Compound & Space group & expt. & Functional & Remark & Result \\
\hline
orthorhombic lutetium manganese phosphide (LuMnP) & #62 & - & r2SCAN & - & maximum atomic magnetic moment μ_max 3.30 μ_B; volume magnetization μ_0M 0.70 T; modulus of the electron spin polarization P(E_F) 91 %; energy advantage of parallel spin alignment over the best alternative arrangement 31 meV per magnetic atom \\
monoclinic Ba4Mn3Cr(SO4)8 & #5 & - & r2SCAN+U & the magnetic order is undecided & maximum atomic magnetic moment μ_max 4.28 μ_B; volume magnetization μ_0M 0.02 T; energy advantage of parallel spin alignment over the best alternative arrangement -1 meV per magnetic atom \\
Ru2NbO6 & P-421m & - & r2SCAN & - & maximum atomic magnetic moment μ_max 0.96 μ_B; volume magnetization μ_0M 0.00 T; modulus of the electron spin polarization P(E_F) 0.00 %; energy advantage of parallel spin alignment over the best alternative arrangement -63.8 meV per magnetic atom \\
trigonal V3Mo3Te2Se10 & #157 & - & r2SCAN & the magnetic order is undecided & maximum atomic magnetic moment μ_max 1.25 μ_B; volume magnetization μ_0M 0.09 T; modulus of the electron spin polarization P(E_F) 76 %; energy advantage of parallel spin alignment over the best alternative arrangement 0.0 meV per magnetic atom \\
monoclinic magnesium cobalt manganese oxide (Mg8Co3Mn3O16) & #12 & - & r2SCAN+U & - & maximum atomic magnetic moment μ_max 4.20 μ_B; volume magnetization μ_0M 0.31 T; energy advantage of parallel spin alignment over the best alternative arrangement -10 meV per magnetic atom \\
MgCu2-type ZrFe2 & - & ordered moment = 1.56 μB (MgCu2 type, for Fe), saturation moment per atom = 1.047 μB (4.2 K, saturation magnetization) & PBEsol & - & maximum atomic magnetic moment μ_max 1.73 μ_B; volume magnetization μ_0M 0.82 T; modulus of the electron spin polarization P(E_F) 15 %; energy advantage of parallel spin alignment over the best alternative arrangement 42 meV per magnetic atom \\
trigonal Zr18SnAs9Te17 & #156 & - & r2SCAN & the magnetic order is undecided & maximum atomic magnetic moment μ_max 0.24 μ_B; volume magnetization μ_0M 0.01 T; modulus of the electron spin polarization P(E_F) 5 % \\
tetragonal intermetallic Mn2FeOs2Ir & #123 & - & r2SCAN & - & maximum atomic magnetic moment μ_max 3.28 μ_B; volume magnetization μ_0M 0.00 T; modulus of the electron spin polarization P(E_F) 0.00 %; energy advantage of parallel spin alignment over the best alternative arrangement -125 meV per magnetic atom \\
tetragonal intermetallic Co4Ni5 & #139 & - & r2SCAN & - & maximum atomic magnetic moment μ_max 1.98 μ_B; volume magnetization μ_0M 1.33 T; modulus of the electron spin polarization P(E_F) 73 %; energy advantage of parallel spin alignment over the best alternative arrangement 84 meV per magnetic atom \\
rhombohedral titanium sulfide (Ti15S28) & #155 & - & r2SCAN+rVV10 & - & maximum atomic magnetic moment μ_max 0.16 μ_B; volume magnetization μ_0M 0.00 T; modulus of the electron spin polarization P(E_F) 3 %; energy advantage of parallel spin alignment over the best alternative arrangement 4 meV per magnetic atom \\
tetragonal cobalt cadmium germanide (CoCdGe) & #129 & - & r2SCAN & - & maximum atomic magnetic moment μ_max 0.75 μ_B; volume magnetization μ_0M 0.16 T; modulus of the electron spin polarization P(E_F) 39 %; energy advantage of parallel spin alignment over the best alternative arrangement 6 meV per magnetic atom \\
cubic intermetallic CeCu4Cd & #216 & - & r2SCAN & - & maximum atomic magnetic moment μ_max 0.78 μ_B; volume magnetization μ_0M 0.00 T; modulus of the electron spin polarization P(E_F) 0.00 %; energy advantage of parallel spin alignment over the best alternative arrangement -40 meV per magnetic atom \\
monoclinic strontium iron hafnium oxide (Sr2FeHfO6) & #12 & - & r2SCAN+rVV10 & - & maximum atomic magnetic moment μ_max 3.19 μ_B; volume magnetization μ_0M 0.00 T; energy advantage of parallel spin alignment over the best alternative arrangement -18 meV per magnetic atom \\
Ni2RhCu & P4/mmm & - & r2SCAN & the magnetic order is undecided & maximum atomic magnetic moment μ_max 0.91 μ_B; volume magnetization μ_0M 0.57 T; modulus of the electron spin polarization P(E_F) 39 %; energy advantage of parallel spin alignment over the best alternative arrangement 3 meV per magnetic atom \\
cubic cobalt copper beryllium silicide (CoCuBeSi) & #216 & - & r2SCAN & - & maximum atomic magnetic moment μ_max 0.65 μ_B; volume magnetization μ_0M 0.00 T; modulus of the electron spin polarization P(E_F) 0.00 %; energy advantage of parallel spin alignment over the best alternative arrangement -18 meV per magnetic atom \\
tetragonal rhodium iridium oxide (RhIr2O6) & #136 & - & r2SCAN & the magnetic order is undecided & maximum atomic magnetic moment μ_max 0.16 μ_B; volume magnetization μ_0M 0.00 T; modulus of the electron spin polarization P(E_F) 0.00 %; energy advantage of parallel spin alignment over the best alternative arrangement -2 meV per magnetic atom \\
Ag2Ru2O7 & C2/c & - & r2SCAN & - & maximum atomic magnetic moment μ_max 0.94 μ_B; volume magnetization μ_0M 0.00 T; modulus of the electron spin polarization P(E_F) 25 % \\
TiVO4 & C2221 & - & r2SCAN+U & - & maximum atomic magnetic moment μ_max 0.81 μ_B; volume magnetization μ_0M 0.17 T; energy advantage of parallel spin alignment over the best alternative arrangement 1 meV per magnetic atom \\
Mn3SnSb2 & P63/mmc & - & r2SCAN & - & maximum atomic magnetic moment μ_max 3.92 μ_B; volume magnetization μ_0M 0.98 T; modulus of the electron spin polarization P(E_F) 26 %; energy advantage of parallel spin alignment over the best alternative arrangement 46 meV per magnetic atom \\
monoclinic barium vanadium selenide (Ba2VSe4) & #11 & - & r2SCAN+rVV10 & the magnetic order is undecided & maximum atomic magnetic moment μ_max 0.96 μ_B; volume magnetization μ_0M 0.00 T; energy advantage of parallel spin alignment over the best alternative arrangement -1 meV per magnetic atom \\
tetragonal CoO2 (cobalt(IV) oxide) & #141 & - & r2SCAN+U & - & maximum atomic magnetic moment μ_max 1.01 μ_B; volume magnetization μ_0M 0.00 T; energy advantage of parallel spin alignment over the best alternative arrangement -7 meV per magnetic atom \\
tetragonal LiGdAg8Hg14B8Se32 & #81 & - & r2SCAN+rVV10 & the magnetic order is undecided & maximum atomic magnetic moment μ_max 7.00 μ_B; volume magnetization μ_0M 0.05 T; energy advantage of parallel spin alignment over the best alternative arrangement 0.0 meV per magnetic atom \\
CeBiHf6Si8O32 & I-42m & - & r2SCAN & the magnetic order is undecided & maximum atomic magnetic moment μ_max 0.16 μ_B; volume magnetization μ_0M 0.02 T; energy advantage of parallel spin alignment over the best alternative arrangement 0.0 meV per magnetic atom \\
tetragonal iron silver gallium telluride (Fe16Ag2Ga5Te4) & #123 & - & r2SCAN & - & maximum atomic magnetic moment μ_max 2.88 μ_B; volume magnetization μ_0M 0.00 T; modulus of the electron spin polarization P(E_F) 0.00 %; energy advantage of parallel spin alignment over the best alternative arrangement -19 meV per magnetic atom \\